Calculated properties

Formula  Symmetry  observed  Theory  Remark  Bulk modulus [GPa]
TiZn2GeO6  R3, rhombohedral  -  MACE-MPA-0 (machine-learned potential)  -  179
lithium barium gallium fluoride LiBaGaF6  P312, trigonal  -  DFT (PBE)  -  50
Ga3AlN2P2  Cmm2  -  DFT (PBEsol)  -  119
gallium aluminum indium oxide Ga2AlInO6  R3, rhombohedral  -  MACE-MPA-0 (machine-learned potential)  -  184
sodium copper hafnium selenide NaCu3HfSe4  P-43m, cubic  -  MACE-MPA-0 (machine-learned potential)  -  42
ZrGeO4  P21/m, monoclinic  ZrGeO4 (I41/a): bulk modulus = 238 GPa (high-pressure angle-dispersive powder X-ray diffraction)  rigid-ion Morse (force field)  doubtful: it relaxed to a cell whose proportions differ from the given one's by over 8%  151
cubic perovskite NbBaO3  Pm-3m, cubic  -  r2SCAN meta-GGA  -  185
ZrIn3  Pm-3m  -  PET-MAD-S 1.6 (machine-learned potential)  -  67
tantalum niobium nitride TaNbN2  P2/m, monoclinic  -  PET-OMAD-S (machine-learned potential)  -  305
Hf2CSi  Pmc21, orthorhombic  -  PET-OMAD-S (machine-learned potential)  -  191
GaIn2P2Sb  P3m1, trigonal  -  DFT-LDA  -  65
rock-salt CdS  Fm-3m, cubic  CdS (wurtzite, P63mc): bulk modulus = 62.7 GPa  DFT (PBEsol)  -  85
rock-salt MgO  -  bulk modulus = 160.3 GPa (isothermal)  r²SCAN+D3(BJ)  -  176
indium gallium arsenide In3GaAs4  Pmm2, orthorhombic  -  DFT (PBEsol)  -  58
barium zirconium niobium oxide Ba2ZrNbO6  P4/mmm, tetragonal  -  MACE-MPA-0 (machine-learned potential)  -  151
tetragonal SnO  -  bulk modulus = 35 GPa (powder, energy-dispersive X-ray diffraction under pressure)  rev-vdW-DF2  -  39
In2GaSe3  C2/m  -  DFT-LDA  -  33
OsPBi  Pmn21, orthorhombic  -  PET-MAD-S 1.6 (machine-learned potential)  -  147
Mo-Os-Al compound MoOs2Al  Fm-3m, cubic  -  MACE-MPA-0 (machine-learned potential)  -  364
Ir-Pt-Al compound IrPtAl2  P4/mmm, tetragonal  -  MACE-MPA-0 (machine-learned potential)  -  242
Ga5N2P2As  I-4m2, tetragonal  -  MACE-MPA-0 (machine-learned potential)  -  77
B2 ZrRu  Pm-3m  -  DFT (PBE)  -  183
Ag3Hg  Pm-3m  -  DFT (PBEsol)  -  109
Zr3Hf3Ge2O16  C2, monoclinic  -  MACE-MPA-0+D3(BJ) (machine-learned potential)  -  213